At the DFT-PBEsol level, Be₁₂V (I4/mmm, No. 139) (-0.5% biaxial strain in the (001) plane) shows a length of lattice vector a of 7.183 Å, a unit cell dimension c of 4.154 Å, a density ρ of 2.466 g/cm^3, an average nearest-neighbour interatomic distance of 2.144 Å, a minimum distance from V to its nearest neighbors of 2.505 Å and a maximum distance from V to its first-shell neighbors of 2.744 Å. In the lab, unstrained Be12V (I4/mmm) shows a = 7.251, c = 4.186 Å (X-ray diffraction) and a density of 2.367 g/cm³ (X-ray density).
According to DFT-r2SCAN, VCr₂O₃F₃ (Pmn2₁, No. 31) has a magnetic moment per atom of 0.89 μB per atom.
At the DFT-PBEsol level, Al₂CH₂ (I-4m2, No. 119) shows a CBM effective mass of 0.46 mₑ.
At the PBE+U level, EuIr9P5 (P63/mmc) shows a highest spin moment of any atom of 6.730 μB.
At the HSE06@PBE level, tantalum dioxyfluoride (P4₂/mmc, No. 131) (-1.6% biaxial strain in the (100) plane) shows a computed smallest direct gap of 4.455 eV. Experiment gives unstrained TaO2F (Pm-3m) an optical gap of 4.1 eV (powder, diffuse reflectance).
At the DFT-PBE level, Pb₂RuSnO₆ (Pmm2, No. 25) shows a magnetic moment per atom of 0.18 μB per atom.
At the GFN1-xTB (tight binding) level, GeSi₂N₄ (Pm, No. 6) (+1.5% uniaxial strain along [010]) shows a strain-induced change in total energy of 2.405 meV per atom and a stress along the uniaxial loading direction (positive for tension) of 4.393 GPa.
At the DFT-PBEsol level, wurtzite gallium phosphide shows a heat of formation of -0.40 eV/atom. In experiments on GaP (cubic, F-43m), the formation enthalpy is -102 kJ/mol.
According to GW (G0W0 from PBE), ScInAlN₃ (P3m1, No. 156) (+1% biaxial strain in the (0001) plane, other dimensions held) has a computed band gap Eg of 2.79 eV.
At the MACE-MPA-0 (machine-learned potential) level, cubic strontium titanate (started as Pm-3m) shows a heat of formation of -3.30 eV/atom. Measurements on it find a formation enthalpy of -1684 kJ/mol (cubic).
According to MACE-MPA-0 (machine-learned potential), Sr₃TiO₅ (I4/mcm, No. 140) has a heat of formation of -3.08 eV/atom.
At the PET-OMAD-S (machine-learned potential) level, β-gallium oxide (C2/m, No. 12) (+2% uniaxial strain along [010]) shows a volume of 10.7 Å³ per atom. Experiment gives unstrained Ga2O3 (C2/m) a volume of 10.44 Å³/atom (273 K, diffraction).
According to DFT-r2SCAN, yttrium oxyiodide (P4/nmm, No. 129) (on the lattice of BiOI) has a CBM effective mass of 1.86 mₑ.
According to DFT-PBE, ordered Ga₀.₅Al₀.₅N (P3m1, No. 156) has a volume of 11.2 Å³ per atom.
According to PET-OMAD-S (machine-learned potential), Ga5InN6 (P-3m1) has a volume of 9.9 Å³ per atom.
According to Stillinger-Weber (force field), ordered HgSe₀.₅Te₀.₅ (P3m1, No. 156) (+3% uniaxial strain along [11-20]) (remark: without LO-TO splitting) has a highest Γ-point phonon frequency of 205 cm^-1.
At the PET-OMat-S (machine-learned potential) level, rock-salt magnesium oxide shows a volume of 9.6 Å³ per atom. In experiments on MgO (Fm-3m), the volume is 9.35 Å³/atom (300 K, diffraction).
According to DFT-PBEsol, alpha-zirconium monosilicide (+3% biaxial strain in the (001) plane) has a N(E) within ~0.2 eV of EF of 0.263 states/eV per atom, a strain-induced change in total energy of 28.76 meV per atom and an average in-plane stress (tensile positive) of 8.376 GPa.
At the PET-OMat-S (machine-learned potential) level, HfPt₂NiSi₄ (Pm, No. 6) shows a heat of formation of -0.51 eV/atom.
According to WC, Mg2Co3Cu3C2 (P-4m2) (remark: doubtful: it includes the strain energy of another functional's geometry) has a heat of formation of 0.08 eV/atom.
According to GW (G0W0 from PBE), HfSnS₄ (Pc, No. 7) has a computed band gap Eg of 0.79 eV.
According to DFT-PBEsol, GaAlO₃ (R32, No. 155) (+2% biaxial strain in the (0001) plane, other dimensions held) has a strain-induced change in total energy of 12.28 meV per atom and an average in-plane stress (tensile positive) of 10.83 GPa.
At the PET-MAD-S 1.6 (machine-learned potential) level, Ga3AlP2Sb2 (Amm2) shows an arithmetic mean of the Voigt and Reuss shear moduli of 36.74 GPa, a Young's modulus E in the Hill approximation of 91.99 GPa, a polycrystalline Poisson's ratio ν (Hill average) of 0.252, a hardness (Vickers, empirical estimate) of 5.547 GPa, a polycrystalline longitudinal elastic wave velocity vl of 4.905 km/s and a shear sound speed (polycrystalline) of 2.824 km/s.
At the PBE+D3(BJ) level, MnC₂O₆ (P2₁/c, No. 14) (spins ferromagnetic) shows a highest spin moment of any atom of 2.894 μB.